Simulation summary

CoCu4In [F-43m], +1.6% biaxial strain in the (001) plane, other dimensions held by r2SCAN (remark: doubtful: the average over energy may be far from the value at the Fermi level itself, and can even change the other way) => density of states within about 0.2 eV of the Fermi energy 0.833 states/eV per atom
ZnIn3AsSe4 [P1], P1 order with 39% unlike pairs by evGW0@r²SCAN => calculated band gap 1.70 eV
Ni3Pd2Al [C2/m] by PET-OMat-S (machine-learned potential) (remark: without LO-TO splitting) => top zone-centre optical mode 285 cm^-1
VPd3 [Pm-3m], spins parallel by r2SCAN => magnetic moment 0.35 μ_B/atom
Mg2Ge5ZnO8 [P4mm] by rev-vdW-DF2 (remark: doubtful: the gap is so narrow that the bands may be crossed or inverted) => calculated band gap 0.11 eV
Eu2BiSb2 [Immm] by PET-OMat-S (machine-learned potential) => bulk elastic modulus 40 GPa
iron monoxide [P63/mmc] by LDA => density of states within about 0.2 eV of the Fermi energy 0.624 states/eV per atom, mean Fermi speed 2.045 10⁵ m/s, spin polarization near EF -68.60 %, max. atomic spin moment ms 3.353 μ_B; vs observed: FeO (Fm-3m): ordered moment 4.03 μB (for Fe, for the composition Fe₀.₉₉O, at 8 K, by neutron diffraction, on a powder)
In2Al6As7Bi [P3m1] by r2SCAN => atomic volume 25.2 Å3/atom
AgIn3P2Te2 [P-4m2] by PBEsol => min. optical phonon freq. at Γ (imag. as negative) 27.25 cm^-1
Na2PtO3 [C2/m] by GW (G0W0@PBEsol) => calculated band gap 2.95 eV
silicon(IV) bromide [I-43m], at 2 GPa by r2SCAN => electron band mass 1.01 m₀
Fe2CoNi5 [Pmmm], +1.2% uniaxial strain along [001] by PBEsol => magnetic moment 1.28 μ_B/atom
Ta2Co2Al [P4/mbm], +3% biaxial strain in the (001) plane by r2SCAN => cell length a 7.027 angstrom, cell length c 2.965 angstrom, calculated density 11.49 g cm⁻³, ⟨dNN⟩ 2.548 angstrom, shortest Co nearest-neighbour distance 2.494 angstrom, maximum first-shell bond length around cobalt 2.766 angstrom
V3NbFe2 [P4/mmm] by SevenNet-l3i5 (machine-learned potential) => atomic volume 13.1 Å3/atom
InAl5P2As4 [P3m1], -1.5% biaxial strain in the (0001) plane, other dimensions held by r2SCAN => electron band mass 0.33 m₀
RbBe4As3 [P4/mmm] by PBEsol => calculated Eg^dir 0.752 eV
Mn2AgAl3 [P4/mmm] by PET-OMat-S (machine-learned potential) => min. optical phonon freq. at Γ (imag. as negative) 66.13 cm^-1
Cd2PtSSe2 [P-3m1] by PBEsol => atomic volume 20.1 Å3/atom
TaCo2 [I4/mmm] by PET-OMat-S (machine-learned potential) => E_f -0.10 eV/atom
Sc2GaSb [Cmcm], -2.4% uniaxial strain along [001] by HSEsol => calculated band gap 0.00 eV
ordered Rb0.25Li0.75InH [Pm] by LDA (remark: doubtful: the gap is so narrow that the bands may be crossed or inverted) => calculated band gap 0.11 eV
BaAg2IrF8 [P2/m] by LDA => density of states within about 0.4 eV of the Fermi energy 0.591 states/eV per atom
Pb5SnS5Se [Pm], +2% uniaxial strain along [100] by PET-MAD-S 1.6 (machine-learned potential) => atomic volume 27.4 Å3/atom
Zr3TaAl2C2 [P-3m1] by SevenNet-l3i5 (machine-learned potential) => C44 70.41 GPa, polycrystalline Poisson's ratio ν (Hill average) 0.295, longitudinal sound velocity vl (polycrystalline) 5.751 km s⁻¹, polycrystalline shear wave velocity 3.101 km s⁻¹, θD from the mean sound velocity 401.8 K